formula  space group  system  theory  result  measured
V₃Ti₃Si₂B  P6̄2m, #189  -  DFT (r2SCAN)  incompressibility 164 GPa  -
ordered In₀.₅Al₀.₅O  R3̄m, #166  -  DFT (r2SCAN)  phonon mean free path at 50% cumulative lattice thermal conductivity at room temperature (BTE, r2SCAN) 49.6 nm; relative weight of four-phonon processes in the scattering of heat-conducting phonons at room temperature (r2SCAN Boltzmann transport) 9.6 %  -
GaFe₆  R3̄m, #166  -  r2SCAN+rVV10  rigidity modulus 75 GPa; Young's modulus 196 GPa  -
PdRh  R3̄m, #166  -  phonons alone in r2SCAN, at 300 K  electronic mean free path ℓ at room temperature from r²SCAN, with any spin–orbit coupling correction included 5.1 nm; resistivity due to phonon scattering at room temperature, calculated with the r2SCAN functional and any correction for spin-orbit interaction 11.64 μΩ cm  -
ZrMgSb  I4/mmm, #139  -  DFT (r2SCAN)  magnetic moment 0.00 μB/atom  -
ThBa₃S₇  Imm2, #44  -  r2SCAN+rVV10  lattice thermal conductivity along the most conductive direction at room temperature (BTE, r2SCAN) 3.29 W/m·K  -
Pb₃GeO₈  Immm, #71  -  r2SCAN, harmonic  r2SCAN wavenumber of the lowest Γ-point optical phonon (negative when imaginary) 48 cm-1; max. phonon frequency at q = 0 (r2SCAN, without NAC) 695 cm-1; r2SCAN frequency of the softest cell-doubling mode (imaginary shown as negative) 30 cm-1; frequency of the most unstable phonon mode from r2SCAN (negative, or 0 if all modes are stable) 0 cm-1; ω_max (r2SCAN) 710 cm-1; first moment of the normalized r2SCAN phonon density of states 325 cm-1  -
HoRh3Si7  R-3c  (11-20) surface  r2SCAN+rVV10  surface energy σ 1.80 J/m2  -
In₃CuAs₂Se₂(001) surface  P4̄m2, #115  -  r2SCAN+rVV10  ionization energy 5.95 eV  -
VHfSi  P4/nmm, #129  -  DFT (r2SCAN)  ρph(300 K) along the most conductive axis 12.32 μΩ cm  -
Zr2Nb2C3  C2/m  -  DFT (r2SCAN)  λ⟨ω²⟩ (r2SCAN, with any SOC correction) 633 meV²; logarithmic average phonon frequency ω_log in r2SCAN, including any spin-orbit correction 33.3 meV; depairing critical current density in the clean limit 0.00 MA/cm²  -
ZrBaO₃  I4/mcm, #140  -  DFT (r2SCAN)  rigidity modulus 97 GPa; Young's modulus 243 GPa  ZrBaO3 (Pm-3m): shear modulus = 103 GPa, Young's modulus = 240.5 GPa (polycrystal, 96% dense, 298 K)
TaMo2  I4/mmm  -  optB86b-vdW  magnetic moment 0.00 μB/atom  -
AlCoFe₄  P4/mmm, #123  -  DFT (r2SCAN)  E_f -0.13 eV atom⁻¹  -
Mn₃LuB₂  P6/mmm, #191  -  DFT (r2SCAN)  largest atomic magnetic moment 2.32 μB; saturation magnetisation μ_0M_s 1.08 T; Fermi-level spin polarization magnitude 41 %; energy change from FM to the most stable non-FM ordering 47 meV per magnetic atom  -
Al₂C₃N₆  R3̄c, #167  -  r2SCAN+rVV10  D_calc 2.51 g/cm3; E_hull (compound itself excluded from the hull) 58 meV/atom; E_coh 5.97 eV atom⁻¹  -
rutile GeO2  P42/mnm  (210) surface  DFT (r2SCAN)  surface energy σ 1.42 J/m2  -
Co₂Fe₆Mn  C2/m, #12  -  DFT (r2SCAN)  largest atomic magnetic moment 3.30 μB; saturation magnetisation μ_0M_s 2.54 T; Fermi-level spin polarization magnitude 58 %; energy change from FM to the most stable non-FM ordering 54 meV per magnetic atom  -
BaYCuS3  Cmcm  -  hybrid DFT (HSE06)  E_f -1.94 eV atom⁻¹  -
BiO₂  C2/c, #15  -  DFT (r2SCAN)  D_calc 9.34 g/cm3; E_hull (compound itself excluded from the hull) -1 meV/atom; E_coh 3.75 eV atom⁻¹  -
Hf₅C₄O  C2/m, #12  -  DFT (r2SCAN)  D_calc 12.83 g/cm3; E_hull (compound itself excluded from the hull) 15 meV/atom; E_coh 7.98 eV atom⁻¹; total density of states (TDOS) at EF 0.22 per eV per atom  -
Sc₅SiTe₄  I4/m, #87  -  DFT (r2SCAN)  rigidity modulus 38 GPa; Young's modulus 96 GPa  -
PbAg₂S₃(011) surface  P2₁/c, #14  -  DFT (r2SCAN)  surface energy σ 0.12 J/m2  -
GaAuZnSe₃  Cm, #8  -  r2SCAN+rVV10  E_f -0.49 eV atom⁻¹  -